With PBEsol, we obtain for CuInW2O8 in C2/c (+0.5% isotropic strain within the (001) plane) a calculated smallest direct gap of 0.708 eV.
Calculations on TlCaBr3 in Pm-3m (on the lattice of CsCaBr3) with GW (G0W0 from LDA) yield a calculated smallest direct gap of 5.537 eV.
With PBE, we obtain for ScPtSb in F-43m (using the YPtSb cell parameters) a calculated smallest direct gap of 0.161 eV.
With HSE06, we obtain for NaMgP in P4/nmm a calculated smallest direct gap of 2.453 eV.
With r2SCAN, we obtain for Pb3SnZr2O9 in Cmmm (P = 12 GPa) a calculated smallest direct gap of 3.076 eV.
With GW (G0W0 from PBE), we obtain for rock-salt LiBr in Fm-3m (at 6 GPa) a calculated smallest direct gap of 7.930 eV. Experimentally, LiBr (Fm-3m) at ambient pressure has a band gap of 7.6 eV.
Calculations on AgH4InO4 in P2/m with revPBE+D3(BJ) yield a calculated smallest direct gap of 0.534 eV.
Calculations on ordered Zr0.5Ti0.5S2 in P-3m1 (+2.4% (0001) biaxial strain, out-of-plane dimension fixed) with LDA (remark: doubtful: the gap is so narrow that the bands may be crossed or inverted) yield a calculated smallest direct gap of 0.147 eV.
Calculations on selenium in P3_121 (+2% (0001) biaxial strain, out-of-plane dimension fixed) with HSE06 yield a calculated smallest direct gap of 1.334 eV. As measured, unstrained Se (P3221) has a smallest direct gap of 1.95 eV (at an unstated temperature).
With B3PW91, we obtain for indium arsenide (-1.2% isotropic strain within the (111) plane) a calculated smallest direct gap of 0.259 eV. As measured, unstrained InAs (F-43m) has a band gap of 0.35 eV (298 K).
Calculations on K2BaSnO4 in C2/m (+3.6% (100) biaxial strain, out-of-plane dimension fixed) with LAK yield a calculated smallest direct gap of 2.054 eV.
With HSE06@PBE, we obtain for CdGe2Cl6 in P-3m1 a calculated smallest direct gap of 3.740 eV.